{"formula": "Mg2ScCu", "sg": "I4/mmm", "xc": "DFT-HSE06", "atomic volume [A^3/atom]": 19.9}
{"formula": "InGa5P5Sb", "sg": "P3m1", "xc": "DFT-HSE06", "atomic volume [A^3/atom]": 22.6}
{"formula": "cinnabar (HgS)", "sg": "P3_221", "case": "(11-20)-plane biaxial strain: +0.8%", "xc": "r2SCAN+D3(BJ)", "atomic volume [A^3/atom]": 24.3, "measured": "unstrained HgS (P3221): volume = 23.55 Å³/atom (diffraction)"}
{"formula": "Sr2ZnCuAs2", "sg": "P-6m2", "xc": "TM", "atomic volume [A^3/atom]": 22.6}
{"formula": "Sn2Bi2TeS4", "sg": "Cm", "xc": "DFT (LDA)", "atomic volume [A^3/atom]": 27.4}
{"formula": "IrPt2", "sg": "I4/mmm", "xc": "DFT-r2SCAN", "atomic volume [A^3/atom]": 14.9}
{"formula": "Ni5Ge", "sg": "Cmmm", "xc": "MACE-MPA-0 (machine-learned potential)", "atomic volume [A^3/atom]": 11.2}
{"formula": "Rb2AsPSe6", "sg": "Imm2", "xc": "DFT-PBEsol", "atomic volume [A^3/atom]": 30.0}